Computed values

r²SCAN run on Ba5Fe11O20(BO3) (space group R3, No. 146) finished: theoretical minimum direct band gap = 1.97 eV
HSE06 run on lithium gallium hydride (LiGaH4) (space group Cc, No. 9) finished: theoretical minimum direct band gap = 6.86 eV
GGA-PBE run on BeCN2 (space group I-43m) finished: theoretical minimum direct band gap = 4.58 eV
r2SCAN+U run on lepidocrocite (iron oxyhydroxide) (space group Cmc21, No. 36) finished: theoretical minimum direct band gap = 2.37 eV
r2SCAN+U run on Mn2Cr3MoO8 (space group R-3m) finished: theoretical minimum direct band gap = 2.50 eV
HSE06 run on copper gallium sulfide (CuGaS2) (space group Pna21, No. 33) finished: theoretical minimum direct band gap = 2.27 eV [experimental value: CuGaS2 (I-42d): band gap 2.4 eV]
HSE06 run on Hg2As2PI (space group C2/c, No. 15) finished: theoretical minimum direct band gap = 1.66 eV
PBE0 run on lithium carbonate (Li2CO3) (space group P3121, No. 152) finished: theoretical minimum direct band gap = 8.67 eV, mass per unit volume = 2.10 g/cm^3, E_hull (compound itself excluded from the hull) = 21 meV atom⁻¹ [experimental value: Li2CO3 (C2/c): optical gap 7.5 eV (roughly, between 7.1 and 7.6 eV by the onset's assumed shape, at 295 K, by reflection electron energy loss spectroscopy); Li2CO3 (monoclinic, C2/c): density 2.11 g/cm³]
HSE06 run on CsCuO2 (space group Cmcm, No. 63) finished: theoretical minimum direct band gap = 3.29 eV
HSE06 run on rhenium tetrafluoride (ReF4) (space group Cmce, No. 64) finished: theoretical minimum direct band gap = 3.15 eV
r2SCAN+U run on CsCoF4 (space group P4/mmm, No. 123) finished: theoretical minimum direct band gap = 2.77 eV
HSE06 run on LiMgBN2 (space group I-4m2, No. 119) finished: theoretical minimum direct band gap = 4.70 eV